Calculated properties

Nb3Ta in Fm-3m, #225 by r2SCAN meta-GGA => ΔH_f 0.00 eV atom⁻¹
Sn2Zr6O in P4/mnc, #128 by r2SCAN meta-GGA => ΔH_f -0.93 eV atom⁻¹
Cu6Li in R-3, #148 by r2SCAN meta-GGA => ΔH_f -0.01 eV atom⁻¹
Ruddlesden-Popper Sr2TiO4 in I4/mmm by r2SCAN meta-GGA => ΔH_f -3.35 eV atom⁻¹ [experiment: formation enthalpy = -2288 kJ/mol (298 K, Kubaschewski's thermochemical tables)]
Cu2CdGeTe4 in I-42m by r2SCAN meta-GGA => ΔH_f -0.23 eV atom⁻¹
YPt7Si2 in I4/mmm by r2SCAN+rVV10 => ΔH_f -0.91 eV atom⁻¹
CaFe2O4-type Dy2BaO4 by r2SCAN meta-GGA => ΔH_f -3.61 eV atom⁻¹
Mg5SeS4 in R-3m by r2SCAN meta-GGA => ΔH_f -1.62 eV atom⁻¹
ZnSb2O6 in P42/mnm by HSE06 hybrid DFT => ΔH_f -1.45 eV atom⁻¹
GdK3I6 in C2, #5 by r2SCAN+rVV10 => ΔH_f -1.63 eV atom⁻¹
Cu3PtHo4 in Im-3m, #229 by r2SCAN meta-GGA => ΔH_f -0.57 eV atom⁻¹
Ho5SiS5 in C2/m, #12 by r2SCAN meta-GGA => ΔH_f -2.13 eV atom⁻¹